Simulation summary

rVV10 gives rhombohedral BaCa2I6 [R-3m] a ΔHf of -2.0 eV/atom. DFT-PBEsol gives rhombohedral LaAuPd2 [R3m] a ΔHf of -0.6 eV/atom. DFT-r2SCAN gives orthorhombic Zr2PtIrSi2 [Pmn2_1] an atomic volume of 16 Å3/atom. PET-OMat-S (machine-learned potential) predicts that orthorhombic Ba2CoIr3As4 [C222] has an atomic volume of 21 Å3/atom. SevenNet-0 (machine-learned potential) gives Sr3InPO3 [P63/mmc] a lowest q = 0 optical phonon frequency ν_opt (minus sign if imaginary) of -203.6 cm-1. AM05 predicts that AlCu [P6/mmm] (+2.4% uniaxial strain along [1-100]) has an atomic volume of 15 Å3/atom. As measured, unstrained AlCu (C2/m) has a volume of 14.03 Å³/atom (diffraction). DFT-r2SCAN gives MnPd2PtO6 [Cmmm] (+0.75% biaxial strain in the (001) plane) an atomic volume of 11 Å3/atom. SCAN predicts that cubic Lu2Zr2Se7 [Fd-3m] (remark: doubtful: it includes the strain energy of another functional's geometry) has a ΔHf of -1.4 eV/atom. rVV10 predicts that WSn3S6Te2 [P3m1] (remark: without LO-TO splitting) has a highest phonon wavenumber at q = 0 (without LO–TO splitting) of 334 cm-1. PET-OMat-S (machine-learned potential) gives GaSi3C3N [Pm] a ΔHf of -0.3 eV/atom. DFT-r2SCAN predicts that tetragonal Al4SnSb2Te [I-42m] has a calculated electronic band gap of 1.4 eV. PET-OMAD-S (machine-learned potential) gives orthorhombic Hf3NbC4 [Pmmm] a bulk modulus K of 246 GPa. r²SCAN+D3(BJ) predicts that hexagonal Sc3PdGa5 [P-62m] has an average DOS within approximately ±0.2 eV of the Fermi level of 0.243 states/eV per atom. r²SCAN+rVV10 predicts that orthorhombic PtAgC4N4 [Cmcm] has an average DOS within approximately ±0.4 eV of the Fermi level of 0.283 states/eV per atom. BEEF-vdW predicts that MgIrNiGa [I-4m2] (remark: doubtful: it relaxed to a cell whose proportions differ from the given one's by over 8%) has an atomic volume of 14 Å3/atom. PET-MAD-S 1.6 (machine-learned potential) gives Fr2NaScBr2Cl4 [I4/mmm] (remark: without LO-TO splitting) a highest phonon wavenumber at q = 0 (without LO–TO splitting) of 275 cm-1.